DFT results

* rhombohedral SrB2S4 in No. 148, under biaxial strain of +2% in the (0001) plane: HSE strain normal to the (0001) plane -1.446 %
* monoclinic Zn2Cd3Se3Te2 in No. 8, -1.5% uniaxial strain parallel to [100]: GGA-PBEsol calculated band gap 0.4 eV
* Mn2CoPt2Ni in P4mm: GGA-PBEsol (remark: not the ground state) bulk modulus 195 GPa
* hexagonal Al5Co2 in No. 194, under biaxial strain of +1.6% in the (11-20) plane: r²SCAN density of states within about 0.4 eV of the Fermi level 0.259 states/eV per atom, energy relative to the unstrained cell 5.880 meV/atom, mean in-plane stress, positive in tension 4.259 GPa
* cubic NbScCa2O6 in No. 225: DFT-LDA energy of formation -3.4 eV per atom
* orthorhombic BiLa4Se2S in No. 69: GGA-PBEsol density of states within about 0.4 eV of the Fermi level 0.548 states/eV per atom
* La2Mo2C3 in C2/m: PET-MAD-S 1.6 (machine-learned potential) energy of formation -0.3 eV per atom
* tetragonal SnGeSe2 in No. 123: OFR2 volume 24 Å³ per atom
* trigonal CrLaN2 in No. 152: r²SCAN density 6.290 g/cm³, mean distance to the nearest neighbour 2.029 Å, lattice constant a 5.567 Å, lattice constant c 6.460 Å, mean distance from the Cr site to its 4 nearest neighbours 1.851 Å
* cubic Bi2Lu6O in No. 225: MACE-MPA-0 (machine-learned potential) volume 23 Å³ per atom
* hexagonal Al2Cu3Ti in No. 194: HSE12+SOC density of states within about 0.4 eV of the Fermi level 0.332 states/eV per atom
* trigonal AlFeCr7Ta3 in No. 156: GGA-PBEsol density of states within about 0.4 eV of the Fermi level 0.905 states/eV per atom
* orthorhombic HfAg2Cs2Se4 in No. 21: GGA-PBEsol bulk modulus 24 GPa
* Ti5In3 in Cmmm: PET-OMat-S (machine-learned potential) (remark: without LO-TO splitting) top optical phonon 242 cm⁻¹
* hexagonal RhAuSe2 in No. 194: LC-ωPBE volume 21 Å³ per atom
* tetragonal AlIn2P2As in No. 139: PBEsol+D3(BJ) density of states within about 0.2 eV of the Fermi level 0.460 states/eV per atom
* rhombohedral CoCd6 in No. 148: HSE12s (remark: doubtful; without LO-TO splitting) top optical phonon 124 cm⁻¹
* trigonal MgRaAsH in No. 156: PET-MAD-S 1.6 (machine-learned potential) bulk modulus 40 GPa
* tetragonal LuLiO2 in No. 141: GGA-PBEsol volume 12 Å³ per atom
* cubic Co13Fe8Zr2B6 in No. 225: GGA-PBE volume 10 Å³ per atom
* hexagonal CaBaSi4 in No. 191: GGA-PBEsol volume 22 Å³ per atom
* orthorhombic Pd2Mg4YSr in No. 38: HSE calculated band gap 0.0 eV
* monoclinic Cr2Mo2C3 in No. 12: GGA-PBEsol density of states within about 0.2 eV of the Fermi level 0.655 states/eV per atom
* tetragonal copper cadmium germanium selenide, under biaxial strain of -4.5% in the (100) plane: r2SCAN+D3(BJ) (remark: doubtful: the gap is so narrow that the bands may be crossed or inverted) calculated band gap 0.1 eV [experimental value: unstrained Cu2CdGeSe4 (I-42m): band gap = 1.29 eV (300 K)]
* orthorhombic NiTaB in No. 63: PBEsol+DMFT largest lasting moment of a d shell in the paramagnet 0.061 μB, largest instantaneous moment of a d shell 1.044 μB, mass enhancement of the quasiparticles 1.201
* La2In2Ge in Cmcm: r²SCAN energy of formation -0.8 eV per atom
* double perovskite Ba2YSbO6 in Fm-3m: HSE onset of strong absorption (10 per μm) 6.880 eV, reflectance at 589 nm 9.718 %, refractive index at 589 nm 1.906, extinction coefficient at 589 nm 0.000, refractive index at 193 nm 2.405, extinction coefficient at 193 nm 0.059
* cubic SnIrHfLi in No. 216: GGA-PBEsol (remark: doubtful) mean electron mass 6.76 electron masses
* triclinic Tl4SiGeS10 in No. 1: r2SCAN-L calculated band gap 1.2 eV
* tetragonal MnDySb2 in No. 129: PET-OMat-S (machine-learned potential) bulk modulus 49 GPa
* Sn8TeS7 in Cm: rev-vdW-DF2 mean electron mass 0.24 electron masses
* rhombohedral Hf5C4O in No. 166: GGA-PBEsol volume 12 Å³ per atom